Simulation summary

Measurements on Cu2MnSiS4 (Pmn21) find an ordered moment of 4.1 μB (for Mn, 2 K, neutron powder diffraction). We ran DD-r2SCANH on Cu2MnSiS4 in I-42m, tetragonal and found that its highest spin magnetic moment among all atomic sites is 4.471 μB.

We ran optB86b-vdW+U on InCrBF6 in P1, triclinic and found that its highest spin magnetic moment among all atomic sites is 3.806 μB.

When the (11-20) surface of HCoOCl in P63mc (6.6 Å film) is calculated with r2SCAN, the highest spin magnetic moment among all atomic sites is 2.578 μB.

We ran TASK on SnIrPtO6 in Cm, monoclinic and found that its highest spin magnetic moment among all atomic sites is 0.674 μB.

We ran PBEsol on Na3Ce2C4O12F in P6_3/mmc, hexagonal and found that its highest spin magnetic moment among all atomic sites is 0.931 μB.

We ran HSE12s on WMo2VS8 in P3m1, trigonal and found that its highest spin magnetic moment among all atomic sites is 1.175 μB.

We ran PBEsol on ordered TiTa1.5Nb0.5Mn3 in I4mm, tetragonal (remark: doubtful) and found that its highest spin magnetic moment among all atomic sites is 0.160 μB.

We ran PBEsol on a MnSe(10-10) slab in P6_3mc, hexagonal (10.8 Å slab) (remark: not the ground state) and found that its highest spin magnetic moment among all atomic sites is 4.222 μB.

We ran HISS on the (010) surface of CoPt2Ni3 in Cm (3.9 Å film) (remark: doubtful: the run may have ended in a false, metastable or unconverged electronic or spin state) and found that its highest spin magnetic moment among all atomic sites is 2.526 μB.

We ran HSE06 on Hf at the vanadium position (site 1 of 2) in SrNb2V2O11 in Cm, monoclinic (site fraction 1/4) (remark: doubtful: two programs disagree under PBEsol) and found that its highest spin magnetic moment among all atomic sites is 0.817 μB.

When a (100)-oriented film of Cs2MoOF5 (roughly 10 Å in thickness, a {110} face of the cubic parent, outermost fluorine substituted with bromine) is calculated with HSE12, the highest spin magnetic moment among all atomic sites is 0.557 μB.

When a BaMn3As3(0001) slab in P6_3/m, hexagonal (6.1 Å slab) is calculated with r2SCAN, the highest spin magnetic moment among all atomic sites is 4.119 μB.